| Crystal | Space group | Case | experiment | Method | Remark | Result |
|---|---|---|---|---|---|---|
| CaLaCrTiO6 | Pc | (111) surface | - | r2SCAN+U | - | surface formation energy 1.4 J m⁻² |
| Ru3Ho2Ge5 | #72 | - | - | DFT-r2SCAN | - | E_form -0.7 eV/atom |
| Th2S3-type Ti2O3 | - | - | bulk modulus 258.3 GPa (powder, synchrotron X-ray diffraction under pressure) | r2SCAN+U | - | bulk modulus 209 GPa |
| CoGa4Al | I4/mcm | - | - | DFT-r2SCAN | - | E_form -0.1 eV/atom |
| Mn6N | C2/m | - | - | DFT-r2SCAN | - | shear modulus of elasticity 69 GPa; Young's modulus E 163 GPa |
| YMnSn2 | Pbam | - | - | DFT-r2SCAN | - | net magnetic moment μ 0.9 Bohr magnetons per atom |
| ThBi | Pm-3m | - | - | DFT-r2SCAN | the magnetic order is undecided | largest site-resolved magnetic moment 0.40 μB; magnetization 0.15 T; absolute spin polarisation at the Fermi level 3 %; energy change from FM to the most stable non-FM ordering 2.4 meV per magnetic atom |
| Al2Sr2SiO7 | #35 | - | Al2Sr2SiO7 (tetragonal, P-421m): optical gap 5.72 eV (powder, host absorption edge, undoped, diffuse reflectance) | DFT-HSE06 | - | calculated band gap 5.8 eV |